PBEsol+U predicts that PbSrHfTiO6 in F-43m (remark: doubtful) has a hole eff. mass (directional harmonic avg.) of 1.401 m_e.

r²SCAN gives TiWGe in P-62m (at 3 GPa) an atomic volume of 15.5 Å³/atom.

GGA-PBEsol gives FeRhPtAl in Pmmm (under 4.5 GPa pressure) an a of 3.361 Å, a lattice constant b of 3.969 Å, a lattice parameter c of 3.970 Å, a ρ_calc of 11.94 g cm⁻³, a mean nearest-neighbor separation of 2.601 Å and a shortest bond length from Rh to its first coordination sphere of 2.601 Å.

GGA-PBE predicts that wurtzite gallium arsenide (under 1 GPa pressure) has a softest optical mode frequency at q = 0 (negative if unstable) of 53.84 cm⁻¹.

PET-OMat-S (machine-learned potential) gives Au2CuSn in P-6m2 (remark: doubtful: it relaxed to a cell whose proportions differ from the given one's by over 8%) a heat of formation of 0.01 eV/atom.

GGA-PBE gives vacancy-ordered double perovskite Rb2SnBr6 in Fm-3m (+1% biaxial strain in the (110) plane, other dimensions held) a mean clamped-ion dielectric constant of 3.200 and a direction-averaged n(0) of 1.789.

GFN1-xTB (tight binding) gives rock-salt PbTe in Fm-3m (+1.2% uniaxial strain along [001]) an atomic volume of 30.6 Å³/atom. When unstrained PbTe (Fm-3m) is measured, the volume is 29.18 Å³/atom (diffraction).

r²SCAN gives beta-Sn3N4 in P63/m an atomic volume of 16.7 Å³/atom.

GGA-PBE gives Ti2V8MnBi5 in I422 a net magnetization of 0.06 μB per atom.

GGA-PBE predicts that LaErPAs in R3m ([0001] axis strained uniaxially by +1%) has a net magnetization of 0.71 μB per atom.

MACE-MPA-0 (machine-learned potential) predicts that ordered Ta0.5Nb0.5MnRu2 in R-3m has a bulk modulus of 238 GPa.

GGA-PBE predicts that β-zirconium molybdate has an atomic volume of 13.4 Å³/atom. Experiment gives ZrMo2O8 (C2/c) a volume of 13.00 Å³/atom (diffraction).